First-principles data

When Ta<sub>2</sub>Cr (I4/mmm) (uniaxial strain ∥ [110]: +0.5%) is calculated with DFT-r2SCAN, the DOS within ~0.2 eV of E<sub>F</sub> is 1.114 states/eV per atom, the Fermi velocity averaged over the Fermi surface is 3.821 10⁵ m/s, the energy difference ΔE with respect to the unstrained lattice is 0.111 meV per atom and the σ (uniaxial, tension positive) is 0.395 GPa.

When Ta<sub>2</sub>Re (I4/mmm) is calculated with DFT (LDA), the DOS within ~0.2 eV of E<sub>F</sub> is 0.350 states/eV per atom, the Fermi velocity averaged over the Fermi surface is 8.052 10⁵ m/s, the G<sub>VRH</sub> is 134.9 GPa, the E<sub>VRH</sub> is 349.7 GPa, the c<sub>11</sub> is 488.0 GPa and the c<sub>12</sub> is 196.8 GPa.

We ran DFT-PBEsol on Ag<sub>3</sub>Ga<sub>2</sub> (C2/m) and found that its DOS within ~0.2 eV of E<sub>F</sub> is 0.273 states/eV per atom.

When Zr<sub>2</sub>Ta<sub>2</sub>Ge<sub>3</sub> (C2/m) is calculated with r2SCAN-L, the DOS within ~0.2 eV of E<sub>F</sub> is 0.418 states/eV per atom.

When Y<sub>3</sub>Pd<sub>3</sub>CdPb<sub>2</sub> (Amm2) is calculated with DFT-PBEsol, the DOS within ~0.2 eV of E<sub>F</sub> is 0.599 states/eV per atom.

We ran mTASK on LiZrPdIn (P4/nmm) and found that its DOS within ~0.2 eV of E<sub>F</sub> is 0.195 states/eV per atom.

When CaAu<sub>2</sub>Sn<sub>7</sub> (I4/mmm) (uniaxial strain ∥ [001]: +0.75%) is calculated with DFT-r2SCAN, the DOS within ~0.2 eV of E<sub>F</sub> is 0.411 states/eV per atom, the energy difference ΔE with respect to the unstrained lattice is 0.074 meV per atom and the σ (uniaxial, tension positive) is 0.293 GPa.

We ran DFT-r2SCAN on FeNi<sub>3</sub>S<sub>4</sub> (P-43m) (+1% equibiaxial strain in (001)) and found that its DOS within ~0.2 eV of E<sub>F</sub> is 0.506 states/eV per atom, its spin polarization near the Fermi level is 52.66 % and its largest atomic spin magnetic moment is 1.968 μB.

We ran AM05 on Ca<sub>2</sub>MgAuN (P4/mmm) and found that its DOS within ~0.2 eV of E<sub>F</sub> is 0.541 states/eV per atom.

We ran OFR2 on Ta<sub>7</sub>Ir (Pm-3) and found that its DOS within ~0.2 eV of E<sub>F</sub> is 0.842 states/eV per atom.

We ran DFT-r2SCAN on Fe<sub>4</sub>CoPd<sub>2</sub>Ni (I4/mmm) (+2.4% equibiaxial strain in (001)) and found that its DOS within ~0.2 eV of E<sub>F</sub> is 0.824 states/eV per atom, its spin polarization near the Fermi level is -71.55 %, its largest atomic spin magnetic moment is 3.200 μB, its orbital moment m<sub>orb</sub> of the most strongly magnetic element is 0.062 μB, its energy difference ΔE with respect to the unstrained lattice is 5.536 meV per atom and its ⟨σ<sub>∥</sub>⟩ (tension positive) is 3.067 GPa.

We ran AM05 on Mg2HfBiO6 (R3) (remark: doubtful: the average over energy may be far from the value at the Fermi level itself, and can even change the other way) and found that its DOS within ~0.2 eV of E<sub>F</sub> is 0.480 states/eV per atom.

We ran DFT-PBEsol on CoCu<sub>2</sub>In<sub>4</sub> (R-3m) and found that its DOS within ~0.2 eV of E<sub>F</sub> is 0.544 states/eV per atom, its spin polarization near the Fermi level is -28.66 % and its largest atomic spin magnetic moment is 0.841 μB.

We ran r2SCAN+SOC on CsCl-type ThBi and found that its DOS within ~0.2 eV of E<sub>F</sub> is 1.108 states/eV per atom, its Fermi velocity averaged over the Fermi surface is 3.353 10⁵ m/s, its G<sub>VRH</sub> is 27.90 GPa, its E<sub>VRH</sub> is 74.71 GPa, its c<sub>11</sub> is 110.3 GPa and its c<sub>12</sub> is 60.82 GPa.

We ran v2-sregTM on Ru<sub>8</sub>Si (I4/mmm) and found that its DOS within ~0.2 eV of E<sub>F</sub> is 0.923 states/eV per atom.

When Nb<sub>4</sub>Ru<sub>5</sub>Ag (C2/m) is calculated with r2SCAN+rVV10, the DOS within ~0.2 eV of E<sub>F</sub> is 0.552 states/eV per atom.

When HfV<sub>4</sub>C<sub>4</sub>P (I4/mmm) is calculated with DFT-PBEsol, the DOS within ~0.2 eV of E<sub>F</sub> is 0.680 states/eV per atom.

In the lab, Mn3Sn (P63/mmc) at ambient pressure shows an ordered moment of 3 μB (for Mn, by neutron diffraction). We ran DFT-r2SCAN on Mn<sub>3</sub>Sn (P6<sub>3</sub>/mmc) (pressurized to 6 GPa) and found that its DOS within ~0.2 eV of E<sub>F</sub> is 0.695 states/eV per atom, its spin polarization near the Fermi level is -38.16 % and its largest atomic spin magnetic moment is 3.639 μB.

We ran DFT-HSE06 on LuGa2Al2 (I4/mmm) (-1% biaxial strain in the (001) plane) (remark: doubtful) and found that its DOS within ~0.2 eV of E<sub>F</sub> is 0.273 states/eV per atom.

When AuCu<sub>3</sub>Sn<sub>4</sub> (P-3m1) (uniaxial strain ∥ [11-20]: +1%) is calculated with DFT-PBEsol, the DOS within ~0.2 eV of E<sub>F</sub> is 0.326 states/eV per atom, the energy difference ΔE with respect to the unstrained lattice is 0.235 meV per atom and the σ (uniaxial, tension positive) is 0.554 GPa.

We ran WC on ordered In<sub>0.5</sub>Ga<sub>0.5</sub>As (Cmmm) and found that its DOS within ~0.2 eV of E<sub>F</sub> is 0.505 states/eV per atom.

When ordered LaGe<sub>0.25</sub>Si<sub>0.75</sub> (Pmm2) (-0.75% equibiaxial strain in (001)) is calculated with DFT-PBEsol, the DOS within ~0.2 eV of E<sub>F</sub> is 0.881 states/eV per atom, the energy difference ΔE with respect to the unstrained lattice is 1.238 meV per atom and the ⟨σ<sub>∥</sub>⟩ (tension positive) is -1.098 GPa.

When Ti2SnSe6 (P-31m) (at 2 GPa) is calculated with HLE17, the DOS within ~0.2 eV of E<sub>F</sub> is 0.249 states/eV per atom.

When Bi<sub>4</sub>Sb<sub>3</sub>Se (Pm) (lattice fixed to that of Bi<sub>4</sub>As<sub>3</sub>Se) is calculated with DFT (LDA), the DOS within ~0.2 eV of E<sub>F</sub> is 0.421 states/eV per atom.